Computed values

crystal  symmetry  system  measured  functional  remark  result
Ca8PdAu4  R-3m  -  -  r2SCAN meta-GGA  -  ΔEf -0.57 eV per atom
ZnGa2S4  P-42m  -  -  perturbation theory (r2SCAN)  -  ε∞ (AMSET input) 5.6
ZnGa4As4S  R3m  -  -  a fit to the RPA's screening (on r2SCAN's bands)  -  screening wave vector 1.21 Å⁻¹
NbNi2Al5  I4/mmm  (116) surface, no spin  -  r2SCAN+rVV10  -  γ_surf 1.96 J/m²
TiP3O9  Cc  -  -  r2SCAN meta-GGA  -  incompressibility 51 GPa
Zn2GeTe4  I-42m  -  -  HSE06 hybrid DFT  -  calculated E_gap 1.35 eV
Ba2LaO3  Immm  -  -  r2SCAN meta-GGA  -  incompressibility 88 GPa
Al2CTe  I-42d  -  -  r2SCAN+rVV10  -  mass density 4.33 g/cm3; formation energy with respect to competing phases 89 meV atom⁻¹; energy of cohesion 4.69 eV per atom
K2HgGeTe4  I-42m  (211) face  -  r2SCAN meta-GGA  -  γ_surf 0.25 J/m²
phenakite-type Li2MoO4  -  -  -  r2SCAN, of the electrons alone, at long wavelengths  -  birefringence δ 0.003; index of refraction (n) 1.669
CaSc2O4  Cmcm  -  -  PBE0  -  high-frequency dielectric constant ε∞ 3.90; wavenumber of the lowest optical phonon at the Γ point 87 1/cm; highest phonon frequency at Γ with the non-analytical term correction 722 1/cm
Ca2FeMoO6  P21/c  -  saturation moment per atom 0.36 μB (B-site ordered monoclinic double perovskite, ceramic, 5 K, SQUID magnetometry)  r2SCAN+U  -  net spin moment 0.00 μ_B/atom
Mg2Sn3O8  P6_3mc  (10-10) face  -  r2SCAN meta-GGA  -  IP 7.09 eV
VNi2P3  Pnma  (021) face, spin polarization neglected  -  r2SCAN meta-GGA  -  γ_surf 1.10 J/m²
Lu2GeO5  C2/c  -  -  HSE06 hybrid DFT  -  lattice thermal conductivity along the most conductive direction at room temperature from the Boltzmann transport equation with HSE06 3.70 W m⁻¹ K⁻¹
Sc2SiCl2  R-3m  -  -  r2SCAN+D4  -  ΔEf -1.71 eV per atom
V-phase Nb4Ni4Si7  -  (301) face, spin polarization neglected  -  r2SCAN meta-GGA  -  γ_surf 2.08 J/m²
Sc3RuB7  Cmcm  -  -  anisotropic Eliashberg theory in r2SCAN  -  anisotropic Eliashberg Tc (r2SCAN) 0.0 K
YMoO3  Pnma  -  -  r2SCAN meta-GGA  without scattering by spins  lattice thermal conductivity κa at room temperature from r2SCAN BTE calculations 3.27 W m⁻¹ K⁻¹; b-axis lattice thermal conductivity at room temperature from the Boltzmann transport equation with r2SCAN 2.63 W m⁻¹ K⁻¹; c-axis lattice thermal conductivity at room temperature from the Boltzmann transport equation with r2SCAN 2.67 W m⁻¹ K⁻¹; κL (avg., isotopically pure, 300 K, r2SCAN-BTE) 2.88 W m⁻¹ K⁻¹; largest eigenvalue of κ_lat (r2SCAN, phonon BTE, T = 300 K) 3.27 W m⁻¹ K⁻¹
LaYZnAl3  R3m  -  -  r2SCAN meta-GGA  -  mass density 4.95 g/cm3; formation energy with respect to competing phases 39 meV atom⁻¹; energy of cohesion 3.88 eV per atom; density of states at the Fermi level 0.55 per eV per atom
L12 PdCu3  -  -  -  r2SCAN meta-GGA  -  mass density 9.96 g/cm3; formation energy with respect to competing phases -11 meV atom⁻¹; energy of cohesion 4.04 eV per atom; density of states at the Fermi level 0.37 per eV per atom
ThPtSi  P-6m2  -  -  r2SCAN meta-GGA  -  mean atomic volume 21.3 Å³ per atom
Zn2SnSe4  I-42m  -  -  r2SCAN, of the electrons alone, at long wavelengths  -  birefringence δ 0.060; index of refraction (n) 2.641
full-Heusler Co2MnSb  -  (311) face  -  r2SCAN meta-GGA  -  work function 4.17 eV